Calculated properties

We ran HSE06 on triclinic C15H15NSe2 [P-1] and found that its theoretical bandgap energy is 3.80 eV.
We ran r2SCAN on tetragonal Mn2AlB2 (manganese aluminum boride) [P4/mbm] and found that its theoretical bandgap energy is 0.00 eV. In experiments on Mn2AlB2 (Cmmm), the band gap is 0 eV (metallic, no gap).
When UIrS4 [P2/m] is calculated with HSE06, the theoretical bandgap energy is 1.90 eV.
When hexagonal Mg15Ag [P-6m2] is calculated with r2SCAN, the theoretical bandgap energy is 0.00 eV.
When KSr4(BO3)3 [Ama2] is calculated with HSE06, the theoretical bandgap energy is 6.00 eV. When it is measured, the optical gap is 3.91 eV (powder, 298 K, diffuse reflectance).
We ran HSE06 on monoclinic CsHgPu2Cl8 [P2/m] and found that its theoretical bandgap energy is 0.16 eV.
We ran GW (G₀W₀@r²SCAN) on cubic Ba2FeNbO6 (barium iron niobate) [Fm-3m] and found that its theoretical bandgap energy is 3.23 eV.
We ran r2SCAN on Hf2ZrO [Pnna] and found that its theoretical bandgap energy is 0.00 eV.
When cubic NaRaIrH6 [F-43m] is calculated with HSE06, the theoretical bandgap energy is 4.52 eV.
We ran r²SCAN+U+rVV10 on rhombohedral NaFe3Cl12 [R3c] and found that its theoretical bandgap energy is 0.00 eV.
We ran HSE06 on rhombohedral PdPtTe3 [R-3] and found that its theoretical bandgap energy is 0.00 eV.
When orthorhombic AgGaSn [Imm2] is calculated with HSE06, the theoretical bandgap energy is 0.00 eV.